Computed values

compound & space group & functional & remark & result & measured \\
\hline
Ho4BS3 & R-3m & r²SCAN & 4f moments left out; the magnetic order is undecided & largest atomic moment 0.35 μB; magnetisation 0.04 T; size of the spin polarisation at Fermi level 34 %; lead of parallel spins over the best other order 0.0 meV per magnetic atom & - \\
pseudobrookite Ti$_2$CoO$_5$ & - & r2SCANh & - & largest atomic moment 2.54 μB; magnetisation 0.00 T; lead of parallel spins over the best other order -15 meV per magnetic atom & - \\
RuCa$_3$LiO$_6$ & No. 167 & r²SCAN & - & largest atomic moment 1.54 μB; magnetisation 0.00 T; lead of parallel spins over the best other order -38 meV per magnetic atom & - \\
Ti$_3$Sc & No. 194 & r²SCAN & the magnetic order is undecided & largest atomic moment 0.34 μB; magnetisation 0.00 T; size of the spin polarisation at Fermi level 2 %; lead of parallel spins over the best other order 0.0 meV per magnetic atom & - \\
TbFe4Al8 & I4/mmm & r²SCAN & 4f moments left out & largest atomic moment 2.01 μB; magnetisation 0.43 T; size of the spin polarisation at Fermi level 45 %; lead of parallel spins over the best other order 8 meV per magnetic atom & - \\
Ga$_3$MgSc$_5$ & No. 193 & r²SCAN & the magnetic order is undecided & largest atomic moment 0.28 μB; magnetisation 0.09 T; size of the spin polarisation at Fermi level 66 %; lead of parallel spins over the best other order -1 meV per magnetic atom & - \\
Al$_2$Mn$_3$B$_2$ & No. 65 & revTPSS & - & largest atomic moment 1.77 μB; magnetisation 0.17 T; size of the spin polarisation at Fermi level 37 %; lead of parallel spins over the best other order 21 meV per magnetic atom & - \\
Co$_4$GdB & No. 191 & r²SCAN & - & largest atomic moment 7.23 μB; magnetisation 0.40 T; size of the spin polarisation at Fermi level 32 %; lead of parallel spins over the best other order -49 meV per magnetic atom & saturation moment per atom = 0.542 μB \\
Ni$_7$Mn & No. 225 & r²SCAN & - & largest atomic moment 3.51 μB; magnetisation 1.15 T; size of the spin polarisation at Fermi level 67 %; lead of parallel spins over the best other order 87 meV per magnetic atom & - \\
Fe$_4$MnTi & No. 156 & r²SCAN & - & largest atomic moment 3.35 μB; magnetisation 1.80 T; size of the spin polarisation at Fermi level 54 %; lead of parallel spins over the best other order 74 meV per magnetic atom & - \\
Cd$_4$NaO$_5$ & No. 71 & r2SCAN+rVV10 & - & largest atomic moment 0.21 μB; magnetisation 0.09 T; size of the spin polarisation at Fermi level 93 %; lead of parallel spins over the best other order 7 meV per magnetic atom & - \\
FeCo4Ga & C2/m & r²SCAN & - & largest atomic moment 3.01 μB; magnetisation 1.68 T; size of the spin polarisation at Fermi level 57 %; lead of parallel spins over the best other order 51 meV per magnetic atom & - \\
VLi$_5$Si$_2$O$_8$ & No. 5 & r2SCAN+U & the magnetic order is undecided & largest atomic moment 1.46 μB; magnetisation 0.14 T; lead of parallel spins over the best other order 0.0 meV per magnetic atom & - \\
Ni$_3$Sr$_4$O$_9$ & No. 150 & r2SCAN+U & the magnetic order is undecided & largest atomic moment 1.69 μB; magnetisation 0.04 T; lead of parallel spins over the best other order 0.0 meV per magnetic atom & - \\
CaNb4VO12 & P1 & r2SCAN+U & - & largest atomic moment 2.12 μB; magnetisation 0.00 T; lead of parallel spins over the best other order -4 meV per magnetic atom & - \\
Hf2MoCr3 & R-3m & r2SCAN+rVV10 & - & largest atomic moment 1.41 μB; magnetisation 0.00 T; size of the spin polarisation at Fermi level 0.00 %; lead of parallel spins over the best other order -7 meV per magnetic atom & - \\
NiCoV4O12 & P1 & r2SCAN+U & the magnetic order is undecided & largest atomic moment 2.57 μB; magnetisation 0.30 T; lead of parallel spins over the best other order 0.0 meV per magnetic atom & - \\
V12CuGe3 & Pmmm & r²SCAN & - & largest atomic moment 0.99 μB; magnetisation 0.00 T; size of the spin polarisation at Fermi level 0.00 %; lead of parallel spins over the best other order -11 meV per magnetic atom & - \\
VSnO$_4$ & No. 65 & HSE06 & the magnetic order is undecided & largest atomic moment 0.81 μB; magnetisation 0.18 T; lead of parallel spins over the best other order 0.0 meV per magnetic atom & - \\
Mo$_2$VTi$_2$ & No. 139 & r2SCAN+rVV10 & the magnetic order is undecided & largest atomic moment 0.44 μB; magnetisation 0.00 T; size of the spin polarisation at Fermi level 0.00 %; lead of parallel spins over the best other order -1 meV per magnetic atom & - \\
ReBa$_3$N$_4$ & No. 31 & r²SCAN & the magnetic order is undecided & largest atomic moment 0.04 μB; magnetisation 0.06 T; size of the spin polarisation at Fermi level 100 % & - \\
CoFeSi & No. 62 & r²SCAN & - & largest atomic moment 2.61 μB; magnetisation 1.21 T; size of the spin polarisation at Fermi level 46 %; lead of parallel spins over the best other order 41 meV per magnetic atom & - \\
IrLa$_2$NaO$_6$ & No. 14 & r²SCAN & - & largest atomic moment 0.82 μB; magnetisation 0.00 T; lead of parallel spins over the best other order -2 meV per magnetic atom & - \\
Ni$_3$Te$_2$ & No. 11 & r2SCAN+rVV10 & - & largest atomic moment 0.16 μB; magnetisation 0.04 T; size of the spin polarisation at Fermi level 24 % & - \\
BaFeF4 & Cmc21 & HSE06 & - & largest atomic moment 3.43 μB; magnetisation 0.00 T; lead of parallel spins over the best other order -19 meV per magnetic atom & ordered moment = 4.1 μB (for Fe, 4.2 K) \\
SnFeLaCaO$_6$ & No. 7 & r2SCAN+U & - & largest atomic moment 4.01 μB; magnetisation 0.00 T; lead of parallel spins over the best other order -20 meV per magnetic atom & - \\
Mn2CrSbO6 & R3 & r2SCAN+U & - & largest atomic moment 4.17 μB; magnetisation 0.00 T; lead of parallel spins over the best other order -31 meV per magnetic atom & Mn2CrSbO6 (P21/c): ordered moment = 4.8 μB (for Mn, 2 K, neutron powder diffraction) \\
pyrochlore V$_2$Y$_2$O$_7$ & - & r²SCAN & - & largest atomic moment 0.84 μB; magnetisation 0.19 T; size of the spin polarisation at Fermi level 100 %; lead of parallel spins over the best other order 9 meV per magnetic atom & - \\
ScCrB$_2$O$_6$ & No. 148 & r2SCAN+U & the magnetic order is undecided & largest atomic moment 2.48 μB; magnetisation 0.37 T; lead of parallel spins over the best other order 0.0 meV per magnetic atom & - \\
Zn$_2$Fe & No. 139 & r²SCAN & - & largest atomic moment 2.80 μB; magnetisation 0.77 T; size of the spin polarisation at Fermi level 33 %; lead of parallel spins over the best other order 22 meV per magnetic atom & - \\
Co$_{12}$Ti$_2$P$_7$ & No. 174 & r²SCAN & - & largest atomic moment 1.22 μB; magnetisation 0.37 T; size of the spin polarisation at Fermi level 35 %; lead of parallel spins over the best other order 72 meV per magnetic atom & - \\
InZr$_2$Sc & No. 139 & r2SCAN+rVV10 & - & largest atomic moment 0.26 μB; magnetisation 0.00 T; size of the spin polarisation at Fermi level 0.00 %; lead of parallel spins over the best other order -14 meV per magnetic atom & - \\